DFT results

[r2SCAN+D3(BJ)] SnSSe [Pm]: computed Eg = 1.07 eV [lab value: SnSSe (alloy, P-3m1): band gap = 1.59 eV (nanostructure, diffuse reflectance)]
[PBE+D3(BJ)] WSSe [P-3m1, #164], I dopant on a Se site (I_{Se}), 1 of 8 replaced: substitutional energy = 1.85 eV
[DFT-PBEsol] ferroelectric lithium tantalate [R3c, #161], W dopant on a Ta site (W_{Ta}), 1 of 8 replaced (remark: doubtful): total spin moment ms of the cell = 0.333 μB, largest atomic spin magnetic moment = 0.186 μB
[PET-OMAD-S (machine-learned potential)] Sn4GeC3 [P-43m, #215]: Voigt–Reuss–Hill shear modulus = 52.48 GPa, Hill Young's modulus EH = 133.8 GPa, highest Gamma-point phonon wavenumber of the calculated cell = 536.3 cm^-1, E_mix (ref. SnC and SnGe, both F-43m) = 186.7 meV atom⁻¹
[DFT-PBE] intermetallic AgIn, film with its surfaces parallel to the (100) planes, thickness ≈ 12 Å, indexed as {101} in the underlying tetragonal cell, Au substituted for the outermost In: WF = 4.37 eV
[DFT-PBE] lanthanum yttrium telluride LaYTe6 [Amm2, #38], 2D form, 2-layer: WF = 5.02 eV
[revTPSS] PbGeCl4 [Pmn21, #31] (remark: doubtful: it includes the strain energy of another functional's geometry): formation energy from the elements = -0.96 eV per atom
[WC] full-Heusler SnCo2Ti: net magnetization = 0.50 μB per atom [lab value: saturation moment per atom = 0.49 μB]
[DFT (LDA)] 3R-molybdenum(IV) sulfide: CBM effective mass = 0.64 m₀ [lab value: MoS2 (P63/mmc): electron mass = 0.85 m_e (approximate, electron-doped surface layer, density of order 1e13 cm-2, ARPES)]
[DFT-PBE] (001) rock-salt yttrium arsenide surface, 11.7-Å-thick slab: γ_surf = 0.65 J/m2
[revTPSS] (11-20) Al4P2AsSb surface [R3m, #160], 6.1-Å-thick slab: ionisation energy = 5.19 eV
[MACE-MPA-0 (machine-learned potential)] GeSi2C2Sn [P3m1]: elastic stiffness coefficient c44 = 26.45 GPa